- tetragonal ZrAlAs (space group P4/nmm): DFT (r2SCAN) mean atomic volume 18.9 Å^3/atom
- La2Al3Th2Si3O5 (space group R-3m): DFT (r2SCAN) mean atomic volume 18.2 Å^3/atom
- TaW2 (space group P-3m1): DFT (r2SCAN) mean atomic volume 16.5 Å^3/atom
- orthorhombic InGaVO₄ (space group Imma): DFT (r2SCAN) mean atomic volume 11.5 Å^3/atom
- cubic SrLa₂O₄ (space group Fd3̄m): hybrid DFT (HSE06) mean atomic volume 19.5 Å^3/atom
- trigonal ordered Sc₀.₅Al₉.₅N₉ (space group P3m1): DFT (r2SCAN) mean atomic volume 11.0 Å^3/atom
- Zn2AuAlTe4 (space group I-42m): r2SCAN+rVV10 mean atomic volume 28.8 Å^3/atom
- Cu5O2(PO4)2 (space group P-1): r2SCAN+U mean atomic volume 11.4 Å^3/atom [experimental value: volume 11.35 Å³/atom (diffraction)]
- monoclinic TiTa₃S₈ (space group P2/m): vdW-DF-cx mean atomic volume 18.7 Å^3/atom
- cubic NaSbSe₂ (space group Fd3̄m): r2SCAN+rVV10 mean atomic volume 25.3 Å^3/atom
- tetragonal Mg₄FeO₅ (space group I4/m): r2SCAN+U mean atomic volume 9.5 Å^3/atom
- trigonal Si₂OS₃ (space group P3̄1m): r2SCAN+rVV10 mean atomic volume 21.0 Å^3/atom